r2SCAN meta-GGA run on Nb3O6Ti [R-3] finished: ΔHf = -2.79 eV per atom
DD-r²SCANH with spin-orbit coupling run on Y3AlO6 [Cmc21] finished: excess of the smallest direct bandgap over the fundamental bandgap at the DD-r2SCANH level = 0.13 eV
HSE06 hybrid DFT run on CdTe [R3m] finished: atomic volume = 35.3 A^3/atom; vs experiment: CdTe (F-43m): volume 34.01 Å³/atom (diffraction)
r²SCAN+rVV10 run on B2CeClO4 [P-1], (001) surface finished: surface energy per unit area = 0.44 J m-2
isotropic Eliashberg theory in r²SCAN run on BTi [Pnma] finished: Tc (iso. Eliashberg, r2SCAN, incl. any SOC correction) = 0.0 K
r2SCAN meta-GGA run on Hf2ReZn [Fm-3m] finished: atomic volume = 17.7 A^3/atom
r2SCAN meta-GGA run on Ga2Ti2O7 [P21/c] finished: atomic volume = 12.5 A^3/atom
HSE06 hybrid DFT run on AuScO2 [R-3m] finished: atomic volume = 13.8 A^3/atom